delta-NbNi3, (100) surface, slab thickness = 4.3 Å; PBE; work function: 4.8 eV
CsOs2O6 [I4_1/amd]; r2SCAN; lattice constant a: 7.177 Å; lattice constant c: 10.15 Å
BaMg14Ga [Amm2]; LDA; density of states within about 0.4 eV of the Fermi level: 0.467 states/eV per atom
ordered Sn0.5Ge2.5N4 [Pm], neutral Ge vacancy defect (VGe) (site 1 of 5), supercell of 28 atoms; HSE03 (remark: doubtful); calculated widest gap near the Fermi level: 0.673 eV
InS [P-6m2], neutral In vacancy (site 1 of 2), under +3% of biaxial strain in the (0001) plane, 32-atom cell, In-rich; PET-OMat-S+D3(BJ) (machine-learned potential); formation energy: 3.0 eV
Nb2O5 [Cmcm]; PBEsol; volume: 14 Å³ per atom [measured: Nb2O5 (C2/c): volume 11.91 Å³/atom (diffraction)]
BiSb3Te6 [Pm], 2D sheet, 2-layer slab; PBE+D3(BJ); calculated band gap: 0.4 eV [measured: bulk BiSb3Te6 (alloy, R-3m): band gap 0.17 eV (FTIR absorption edge)]
rammelsbergite (NiAs2) [Pnnm], (100) surface, slab thickness = 7.0 Å; LDA (remark: doubtful); density of states within about 0.2 eV of the Fermi level: 0.520 states/eV per atom
TaSi4C5 [R3m]; r2SCAN (remark: doubtful: the average over energy may be far from the value at the Fermi level itself, and can even change the other way); density of states within about 0.4 eV of the Fermi level: 0.184 states/eV per atom
SnSi2N4 [P2_1/m], (010) surface, slab thickness = 4.6 Å; PBEsol+D3(BJ) (remark: doubtful: it includes the strain energy of another functional's geometry); surface energy: 2.6 J/m²
GaSi11N16 [Pm]; PBE (remark: doubtful: the moment doesn't fit the electron count, so bands are partly filled on this k-mesh); largest spin moment on one atom: 0.145 μB
WMo2C3 [P-6m2], (11-20) surface, slab thickness = 7.2 Å; LDA; surface energy: 4.1 J/m²
ordered Zr0.25Hf0.75N [C2/m]; PBE; volume: 12 Å³ per atom
Cd2PCl [R3m], (11-20) surface, slab thickness = 8.6 Å; PBEsol; surface energy: 0.2 J/m²
Sc2AlGa3N6 [C2/m]; LDA; hole mass (harmonic mean over directions): 0.619 m_e
Hf4CN2 [I4/mmm], (100) surface, slab thickness = 8.9 Å; r2SCAN; work function: 2.9 eV
ordered WAl0.5Ga0.5B [C2], Ge replacing Al (GeAl), 1 in every 5 substituted; PBE; density of states within about 0.4 eV of the Fermi level: 0.227 states/eV per atom
α-quartz SiO2 [P3_221], (0001) surface, slab thickness = 5.5 Å; PBE0@PBE; calculated smallest direct gap: 6.312 eV [measured: bulk SiO2 (P42/mnm): optical gap 8.75 eV (single crystal, 290 K, optical absorption threshold)]
BaSrTi2O6 [P4mm], N substituting for O (site 2 of 4), 1 in 24; PBE; net spin moment of the cell: 1 μB
ordered In0.5Sc0.5N [Cm], (010) surface, slab thickness = 8.9 Å; rev-vdW-DF2 (remark: doubtful: it includes the strain energy of another functional's geometry); surface energy: 1.6 J/m²
YLaSb2Te2 [P4mm], neutral Sb vacancy, 24-atom cell, from the pure elements; PET-OMAD-S (machine-learned potential); formation energy: 0.9 eV
ordered CdZnSi0.5Ge0.5S4 [C2/m]; HSE03 (remark: doubtful: it includes the strain energy of another functional's geometry); energy of mixing from CdZnGeS4 and CdZnSiS4 in the Imma structure: 0.471 meV/atom
Ge3SSeTe [P3m1], (11-20) surface, slab thickness = 5.9 Å; PBEsol; ionization potential: 4.8 eV
hcp Ru [P6_3/mmc], (0001) surface, slab thickness = 4.2 Å; PBEsol; density of states within about 0.2 eV of the Fermi level: 1.343 states/eV per atom